We ran PET-MAD-S 1.6 (machine-learned potential) on La6As2SbBi3 [C2/m, monoclinic] (at 1.5 GPa) and found that its volume is 32.8 Å³/atom. We ran rVV10 on In3GaSe2S2 [R3m, rhombohedral] (biaxially strained by +2% in the (0001) plane) and found that its lowest optical phonon at the zone centre (negative if imaginary) is 21.60 cm⁻¹. When KIF2 [P63/mmc] (+1.5% biaxial strain in the (10-10) plane) is calculated with DFT-PBEsol, the energy relative to the unstrained cell is 0.693 meV/atom and the mean in-plane stress, positive in tension is 0.436 GPa. When stannite Zn2CuInS4 [I-42m, tetragonal] is calculated with DFT (LDA) (remark: doubtful), the static dielectric constant is 10.5. We ran r2SCAN+rVV10 on Cd3Mn3Se4Te2 [P3m1, trigonal] (remark: not the ground state) and found that its calculated band gap is 0.16 eV. We ran PET-OMat-S (machine-learned potential) on FeRh4Ge3 [P4/mmm, tetragonal] (remark: without LO-TO splitting) and found that its highest zone-center phonon frequency is 219 cm-1. When Th2N2Se [P-3m1, trigonal] (-2% [1-100] uniaxial strain) is calculated with HISS+SOC, the calculated smallest direct gap is 2.869 eV. When K2BaSnI6 [R3, rhombohedral] is calculated with DFT-PBEsol, the calculated smallest direct gap is 2.885 eV. We ran r2SCAN+D3(BJ)-ATM on ordered LiTe0.75S0.25 [P1, triclinic] and found that its mean electron effective mass is 0.20 m_e. We ran DFT-r2SCAN on In3Al4P4As3 [R3m] (on the lattice of In3Al4P4Sb3) and found that its mean distance to the nearest neighbour is 2.541 Å and its mean distance from the As site to its 4 nearest neighbours is 2.628 Å. We ran DFT-HSE06 on BaSrCaF6 [Imm2, orthorhombic] and found that its calculated band gap is 8.82 eV. When CaNiPN [P4/nmm, tetragonal] is calculated with MACE-MPA-0 (machine-learned potential), the lowest optical phonon at the zone centre (negative if imaginary) is 136.6 cm⁻¹. When Ca4Mg2SbAsBi2 [Cm, monoclinic] is calculated with DFT (LDA), the hole mass (harmonic mean over directions) is 0.168 m_e. We ran DD-r2SCANH+SOC on Ba2La2Ag2SeS5 [Cm, monoclinic] (same cell size and shape as Sr2La2Ag2SeS5) and found that its calculated smallest direct gap is 2.271 eV. We ran DFT-PBEsol on ordered Ta0.5Nb2.5N5 [Cm, monoclinic] and found that its volume is 12.7 Å³/atom. When MgSnZn2Te4 [I-4, tetragonal] is calculated with HSE12+SOC, the calculated smallest direct gap is 1.910 eV and the hole mass (harmonic mean over directions) is 0.576 m_e. In the lab, unstrained Se (hexagonal selenium, P3121) shows a band gap of 1.8 eV (quoted experimental value). When trigonal Se (+1.6% biaxial strain in (11-20), no Poisson relaxation) is calculated with HSE06+D3(BJ), the calculated band gap is 1.51 eV. When Pd5PtSn2 [I4/mmm, tetragonal] is calculated with optB88-vdW, the volume is 16.5 Å³/atom. When Cd3BeSeTe3 [Pmm2, orthorhombic] is calculated with DFT-PBEsol, the lowest optical phonon at the zone centre (negative if imaginary) is 36.04 cm⁻¹. When ilmenite CdSnO3 [R-3, rhombohedral] is calculated with r2SCAN+D3(BJ)-ATM, the volume is 12.9 Å³/atom. We ran DFT-PBEsol on Sc2ZrGaO [P4/mmm, tetragonal] and found that its bulk modulus is 126 GPa. We ran r2SCAN+rVV10 on GeSb2S4 [R-3m, rhombohedral] and found that its density is 4.590 g/cm³, its mean distance to the nearest neighbour is 2.673 Å, its lattice constant a is 3.865 Å, its lattice constant c is 37.28 Å and its mean distance from the Sb site to its 6 nearest neighbours is 2.769 Å. Experiment gives Ca2Sb2O7 (Fd-3m) a volume of 12.27 Å³/atom (diffraction). When Ca2Sb2O7 [P-1, triclinic] is calculated with DFT-PBEsol, the volume is 14.8 Å³/atom. When CdZn2SeTe2 [P3m1, trigonal] is calculated with DFT-r2SCAN, the mean electron effective mass is 0.11 m_e. We ran DFT-r2SCAN on MgPdO3 [R-3] (remark: without LO-TO splitting) and found that its highest zone-center phonon frequency is 659 cm-1. When MoCo8 [I4/mmm, tetragonal] is calculated with DFT-PBEsol, the density of states within about 0.2 eV of the Fermi level is 1.255 states/eV per atom, the spin polarisation near the Fermi level is -52.68 %, the shear modulus (Hill average) is 122.3 GPa, the Young's modulus (Hill average) is 315.4 GPa, the elastic constant C11 is 443.5 GPa and the elastic constant C12 is 95.37 GPa. We ran DFT-HSE06 on In3Al3P5Sb [Cm, monoclinic] and found that its calculated smallest direct gap is 1.545 eV. We ran DFT-HSE06 on CdIn2SiO6 [R3, rhombohedral] (same cell size and shape as ZnIn2SiO6) and found that its calculated smallest direct gap is 3.789 eV. We ran MACE-MPA-0 (machine-learned potential) on NiCo3 [Pmmm, orthorhombic] (remark: without LO-TO splitting) and found that its highest zone-center phonon frequency is 239 cm-1. We ran PET-OMat-S (machine-learned potential) on Ta2AlC MAX phase and found that its lowest optical phonon at the zone centre (negative if imaginary) is 58.46 cm⁻¹. We ran DFT-r2SCAN on CdZn2Te3 [Cc, monoclinic] (biaxially strained by -1.5% in the (001) plane) and found that its longest distance from Te to its first shell of neighbours is 2.807 Å and its strain normal to the (001) plane is 1.011 %. When ScAl3 [R-3m] is calculated with CHGNet 0.3.0 (machine-learned potential), the volume is 17.4 Å³/atom.